r2SCAN meta-GGA predicts that trigonal PtCuAl2 (space group P-3m1) (remark: doubtful: it includes the strain energy of another functional's geometry) has a formation enthalpy of -0.5 eV per atom.
MACE-MPA-0 (machine-learned potential) predicts that Pr2CoZrO6 (space group Fm-3m) has a lowest Γ-point phonon frequency excluding acoustic modes (imaginary reported as negative) of -265.1 cm-1.
DFT (PBE) predicts that cubic GdB6 (space group Pm-3m) (with the lattice vectors of LaB6) has a net magnetization of 1.0 Bohr magnetons per atom.
DFT (PBEsol) predicts that rhombohedral InAlO3 (space group R32) (uniaxial strain ε = +1.5% along [0001]) has a mean strain normal to the load axis of -0.342 %.
DFT (PBE) predicts that CoIrTi2CuAl5 (space group Pm) (remark: doubtful: it includes the strain energy of another functional's geometry) has a formation enthalpy of -0.5 eV per atom.
PBE+D3(BJ) predicts that monoclinic InTe (space group C2/m) ((001) in-plane biaxial strain of -4.5%) has a volume per atom of 31 Å^3/atom. Experiment gives unstrained InTe (Fm-3m) a volume of 29.22 Å³/atom (diffraction).
DFT (PBEsol) gives orthorhombic TaNb3C4 (space group Pmm2) a volume per atom of 11 Å^3/atom.
DFT (PBE) gives orthorhombic Ca3Mn2O7 (space group Cmcm) (uniaxial strain ε = -3.6% along [001]) a volume per atom of 11 Å^3/atom. Experimentally, unstrained Ca3Mn2O7 (Cmcm) has a volume of 11.21 Å³/atom (diffraction).
HSE06@PBE predicts that tetragonal ZnSO4 (space group I-4) has a computed VBM–CBM gap of 6.7 eV.
DFT (PBEsol) gives rhombohedral CsNaF2 (space group R-3m) (remark: doubtful) a hole conductivity effective mass (directional harmonic mean) of 2.071 mₑ.
DFT (PBEsol) gives rhombohedral Zr4HfCN4 (space group R3m) a volume per atom of 12 Å^3/atom.
DFT (PBE) predicts that trigonal TiPtP2F2 (space group P3m1) (1.5 GPa) has a computed VBM–CBM gap of 0.2 eV.
LAK predicts that zincblende CdO has a computed VBM–CBM gap of 0.2 eV. Experiment gives CdO (Fm-3m) an optical gap of 2.3 eV (undoped).
DFT (PBEsol) gives tetragonal SnCdS2 (space group P4/mmm) a crystal density of 5.681 g/cm³, an average nearest-neighbour interatomic distance of 2.778 Å, an a-axis length of 3.941 Å, a cell length c of 5.557 Å and a mean bond length between the Cd site and its 6 nearest neighbours of 2.784 Å.
MACE-MPA-0 (machine-learned potential) predicts that tetragonal HgBa2CuO4 (space group P4/mmm) ((001) in-plane biaxial strain of +3%) has an energy difference ΔE with respect to the unstrained lattice of 14.39 meV/atom and a mean in-plane stress (negative in compression) of 3.843 GPa.
r2SCAN meta-GGA gives PtNiCu (space group P3m1) a net magnetization of 0.3 Bohr magnetons per atom.
revTPSS predicts that hexagonal NbRu4MoC6 (space group P-6m2) (uniaxial strain ε = +3% along [0001]) has a near-Fermi-level density of states (DOS, window half-width ≈ 0.4 eV) of 0.533 states/eV per atom.
r2SCAN meta-GGA gives cubic WO3 (space group Pm-3m) ((001) in-plane biaxial strain of -1%) an energy difference ΔE with respect to the unstrained lattice of 6.698 meV/atom and a mean in-plane stress (negative in compression) of -7.497 GPa.
DFT (PBEsol) gives kyanite (Al2SiO5) (uniaxial strain ε = -3% along [001]) a computed minimum vertical band gap of 5.764 eV. When unstrained Al2SiO5 (kyanite, P-1) is measured, the band gap is 9.4 eV (300 K, normal-incidence specular reflectance).
PBE+D3 gives monoclinic Ca2SnTeO6 (space group C2/m) a computed VBM–CBM gap of 1.4 eV.
DFT-LDA predicts that cubic NaAu2 (space group Fd-3m) has a lowest Γ-point phonon frequency excluding acoustic modes (imaginary reported as negative) of 58.30 cm-1.
DFT (PBEsol) gives orthorhombic NbRuCuAl (space group Pmmm) ((001) in-plane biaxial strain of +0.8%) a volume per atom of 14 Å^3/atom.
DFT (PBE) gives orthorhombic Ta2O5 (space group Pmmn) a computed minimum vertical band gap of 2.877 eV. In experiments on Ta2O5 (Amm2), the band gap is 4.0 eV (powder, diffuse reflectance).
PBE0@PBE predicts that wurtzite SiC (wurtzite input cell) has a computed VBM–CBM gap of 3.8 eV. When it is measured, the band gap is 3.33 eV (2H).